Calculations on CdCl2-type Cl2Co (R-3m, no. 166) with BLYP (remark: it relaxed far from the starting structure) yield a high-frequency dielectric constant ε_∞ of 3.27. Calculations on t-Se with GGA-PBE yield a high-frequency dielectric constant ε_∞ of 9.51. Experiment gives it an electronic permittivity of 12 (trigonal, along c, far-infrared reflectivity). Calculations on CdCl2-type NiCl2 (R-3m) (on the r2SCAN+U+rVV10 structure) with HSE (remark: on the structure from r²SCAN+U+rVV10) yield a high-frequency dielectric constant ε_∞ of 3.58. With r2SCAN+D3, we obtain for scheelite-type BaMoO4 (I41/a, no. 88) a high-frequency dielectric constant ε_∞ of 3.41. With RPBE, we obtain for PbHfO3 (Pbam) a high-frequency dielectric constant ε_∞ of 5.87. Calculations on rock-salt SrO (Fm-3m) with HSE yield a high-frequency dielectric constant ε_∞ of 3.36. Measurements on SrO (Fm-3m) find an electronic permittivity of 3.46 (rocksalt). With LDA, we obtain for tetragonal O4PbW a high-frequency dielectric constant ε_∞ of 5.28. Experimentally, O4PbW (I41/a) has an electronic permittivity of 4.3 (single crystal, in the basal plane, 293 K, infrared reflectivity oscillator fit). Calculations on cubic SrF2 (Fm-3m) with r2SCAN0 yield a high-frequency dielectric constant ε_∞ of 2.06. Experiment gives SrF2 (Fm-3m) an electronic permittivity of 2.08 (square of refractive index, labelled sodium D line). Calculations on orthorhombic Sb2Se3 (Pnma) with GGA-PBE yield a high-frequency dielectric constant ε_∞ of 15.5. Measurements on Sb2Se3 (Pnma) find an electronic permittivity of 13.7 (in the basal plane). Calculations on Bi4Ge3O12 (I-43d) with LDA yield a high-frequency dielectric constant ε_∞ of 4.70. As measured, it has an electronic permittivity of 4.33 (at room temperature, by infrared reflectivity, on a single crystal). With PBE0, we obtain for CsCl-type BrTl (Pm-3m, no. 221) a high-frequency dielectric constant ε_∞ of 5.09. As measured, BrTl (Pm-3m) has an electronic permittivity of 5.41 (CsCl type). Calculations on scheelite CaO4W (at the r²SCAN equilibrium geometry) with r2SCAN with independent particles and r2SCAN's gap yield a high-frequency dielectric constant ε_∞ of 4.26. Experimentally, it has an electronic permittivity of 3.4 (in the basal plane).